We ran HSE06 on wurtzite magnesium telluride and found that its theoretical direct band gap is 3.31 eV and its theoretical E_gap with SO coupling is 3.03 eV. In the lab, it shows a band gap of 3.49 eV (β, wurtzite, direct).
When Mg(SH)Cl [P63mc] is calculated with HSE06, the theoretical direct band gap is 4.83 eV.
We ran HSE06 on ordered MoTe0.5Se1.5 [Cmce] and found that its theoretical direct band gap is 1.55 eV and its theoretical E_gap with SO coupling is 1.33 eV. In the lab, MoTe0.5Se1.5 (alloy, P63/mmc) shows an optical gap of 1.42 eV (1 layer, photoluminescence peak).
We ran r²SCAN+rVV10 on VAgK2Se4 [Fddd] and found that its theoretical direct band gap is 1.30 eV.
When LuInO3 [Pba2] (no spin) is calculated with HSE06, the theoretical direct band gap is 3.58 eV and the density ρ is 8.28 g/cm^3. When LuInO3 (P63cm) is measured, the density is 8.3 g/cm³.
We ran HSE06 on KGe2N3 [Cmc21] and found that its theoretical direct band gap is 3.25 eV.
When BaNd2CuO5 [P4/mbm] is calculated with HSE06 (remark: 4f levels left out), the theoretical direct band gap is 3.86 eV and the theoretical E_gap with SO coupling is 3.59 eV.
We ran r²SCANh on half-Heusler ScPtSb [F-43m] and found that its theoretical direct band gap is 1.54 eV, its theoretical E_gap with SO coupling is 0.95 eV, its density ρ is 9.44 g/cm^3 and its energy above the convex hull of competing phases is -296 meV atom⁻¹.
When Bi2Sr3O [Pbam] is calculated with HSE06, the theoretical direct band gap is 0.28 eV.
We ran HSE06 on LuAM (LuAM) and found that its theoretical direct band gap is 5.79 eV and its theoretical E_gap with SO coupling is 5.76 eV.
We ran HSE06 on ScBi3S6 [R-3] and found that its theoretical direct band gap is 2.36 eV and its theoretical E_gap with SO coupling is 1.78 eV.
When Cu2CaS2 [P-3m1] is calculated with HSE06, the theoretical direct band gap is 2.48 eV.